Calculated properties

Crystal & Space group & System & Theory & Remark & Result & measured \\
\hline
CaMnSSe & Cm & +1.6% uniaxial strain along [100] & DFT-PBEsol & - & largest atomic spin magnetic moment 4.143 μB; E$_{strain}$ 1.156 meV per atom; uniaxial stress (tension positive) 1.190 GPa & - \\
trigonal RbFeMo$_{2}$O$_{8}$ (rubidium iron molybdate) & P$\bar{3}$m1, trigonal & - & DFT (LDA) & - & largest atomic spin magnetic moment 0.885 μB & RbFeMo2O8 (P-3): ordered moment = 3.9 μB (for Fe) \\
cubic manganese tantalum oxide Mn$_{2}$Ta$_{2}$O$_{7}$ & Fd$\bar{3}$m, cubic & - & DFT-PBEsol & not the ground state & largest atomic spin magnetic moment 4.220 μB & - \\
orthorhombic niobium molybdenum oxide NbMoO$_{5}$ & Amm2, orthorhombic & - & HSEsol & - & largest atomic spin magnetic moment 0.381 μB & - \\
rhombohedral V$_{3}$SbO$_{6}$ & R3, rhombohedral & - & DFT (r2SCAN) & - & largest atomic spin magnetic moment 2.430 μB & - \\
monoclinic BiFe$_{2}$SbO$_{6}$ & Cm, monoclinic & - & vdW-DF & - & largest atomic spin magnetic moment 3.981 μB & - \\
Rb4CoNi3F12 & R-3m & - & PBE+U & - & largest atomic spin magnetic moment 2.780 μB & - \\
NiBr$_{2}$ (nickel(II) bromide) & - & 2D form, same cell size and shape as NiCl$_{2}$ & TPSS & - & largest atomic spin magnetic moment 1.406 μB & - \\
rhombohedral BiMn$_{2}$SbO$_{6}$ & R3, rhombohedral & ferromagnetic order & PBEsol+U & - & largest atomic spin magnetic moment 4.177 μB & - \\
cubic copper gallium chromium sulfide CuGaCr$_{4}$S$_{8}$ & F$\bar{4}$3m, cubic & - & DFT-PBE & - & largest atomic spin magnetic moment 2.669 μB & ordered moment = 2.47 μB (for Cr, 2 K, powder neutron diffraction) \\
tetragonal zinc vanadium oxide ZnV$_{2}$O$_{4}$ & I4$_{1}$/a, tetragonal & - & DFT (r2SCAN) & - & largest atomic spin magnetic moment 1.850 μB & ZnV2O4 (spinel): ordered moment = 0.6 μB (for V, approximate, below Néel temperature) \\
hexagonal Cr$_{12}$AsP$_{6}$ & P$\bar{6}$, hexagonal & - & DFT-PBE & - & largest atomic spin magnetic moment 2.210 μB & - \\
monoclinic magnesium manganese zinc nitride MgMnZnN$_{3}$ & Cc, monoclinic & AFM stacking of FM (001) layers & DFT (r2SCAN) & - & largest atomic spin magnetic moment 1.670 μB & - \\
LiMnO2 & P2/c & at 2 GPa & PBE+U & - & largest atomic spin magnetic moment 3.724 μB & LiMnO2 (Pmmn): ordered moment = 3.69 μB (for Mn, at 11 K, by neutron diffraction, on a powder) \\
SrNi2B2O6 & I4/mcm & - & DFT (r2SCAN) & - & largest atomic spin magnetic moment 1.600 μB & - \\
tetragonal La$_{2}$Mn$_{2}$O$_{3}$Se$_{2}$ & I4/mmm, tetragonal & - & PBE+U & - & largest atomic spin magnetic moment 4.521 μB & ordered moment = 4.5 μB (tetragonal layered, for Mn, neutron powder diffraction) \\